{"formula": "NaNbO2", "sg": "P63/mmc", "xc": "r2SCAN meta-GGA", "energy separation to the next conduction band at the CBM [eV]": 0.33, "minimum splitting between the top two valence bands near the VBM [eV]": 0.23, "lowest hole effective mass in any crystal direction [m0]": 0.59, "largest principal effective mass of holes [m0]": 1.42, "abs(Ev↑ − Ev↓) [eV]": 0.00, "energy separation between the highest and second-highest valence bands at the VBM k-point [eV]": 0.48}
{"formula": "Ta3V7Si6", "sg": "Cm, #8", "case": "(112) surface", "xc": "r2SCAN meta-GGA", "surface energy σ [J/m^2]": 2.63}
{"formula": "Co3Ir5", "sg": "C2/c", "case": "(20-1) surface", "xc": "r2SCAN meta-GGA", "surface energy σ [J/m^2]": 2.27}
{"formula": "Ti2Si", "sg": "I4/mcm, #140", "case": "(201) surface", "xc": "r2SCAN meta-GGA", "surface energy σ [J/m^2]": 2.49}
{"formula": "PtGaO4", "sg": "I4_1md, #109", "xc": "HSE06 hybrid DFT", "remark": "without spin-orbit coupling", "smallest HSE06 direct gap between the first and second conduction bands near the band edge (up to 5 eV) [eV]": 0.69}
{"formula": "HfTaRe", "sg": "Imma, #74", "case": "(013) surface", "xc": "r2SCAN meta-GGA", "WF [eV]": 3.99}
{"formula": "Sc5Te2", "sg": "Cmcm, #63", "xc": "r2SCAN+rVV10", "equilibrium crystal shape (ECS) elongation": 1.1, "Wulff shape flatness": 1.05, "area fraction of the dominant facet family in the Wulff shape [%]": 36, "mean specific surface energy of the Wulff polyhedron [J/m^2]": 1.104, "formation energy of a 5-nanometer particle [eV atom⁻¹]": -0.575, "equilibrium morphology sphericity": 0.95}
{"formula": "Zn2TeS", "sg": "Cm", "xc": "r2SCAN meta-GGA", "ρ_calc [g cm⁻³]": 5.08, "energy above the convex hull of competing phases [meV per atom]": 50, "E_coh per atom [eV atom⁻¹]": 2.77}
{"formula": "In2BiP", "sg": "I-42d, #122", "case": "(110) surface", "xc": "r2SCAN meta-GGA", "surface energy σ [J/m^2]": 0.46}
{"formula": "SrGd2O4", "sg": "Pnma, #62", "xc": "r2SCAN meta-GGA", "average volume per atom [Å3/atom]": 15.1, "measured": "volume 15.12 Å³/atom (diffraction)"}
{"formula": "Pd2TlTe", "sg": "Pmma", "xc": "r2SCAN+rVV10", "E_form [eV atom⁻¹]": -0.32}
{"formula": "CaAgIn4", "sg": "Cmcm, #63", "xc": "revTPSS", "ρ_calc [g cm⁻³]": 6.99, "DOS at the Fermi level [per eV per atom]": 0.30}
{"formula": "Hg2BeTe3", "sg": "Cmc2_1, #36", "case": "anion: Te", "xc": "r2SCAN+rVV10", "hydrolysis energy (forming H2Te) [eV per H₂O]": -1.72}
{"formula": "Mg2Au5Ga", "sg": "Pbam, #55", "case": "(041) surface", "xc": "RPBE", "Ead of H using RPBE [eV]": 0.309, "adsorption energy of CO calculated with the RPBE functional [eV]": -0.27, "difference in adsorption energy (H minus CO) calculated with the RPBE functional [eV]": 0.58}
{"formula": "SrCuBi", "sg": "P6_3/mmc, #194", "case": "(0001) surface", "xc": "RPBE", "remark": "on (0001), next to Cu and Sr", "activation barrier Ea for O2(ads) dissociation calculated with the RPBE functional [eV]": 0.52, "RPBE transition-state energy for O2 dissociation [eV]": -3.106}
{"formula": "LiSnSbSe3", "sg": "P2_1/c, #14", "case": "(001) surface", "xc": "r2SCAN+rVV10", "VBM depth below vacuum [eV]": 4.75}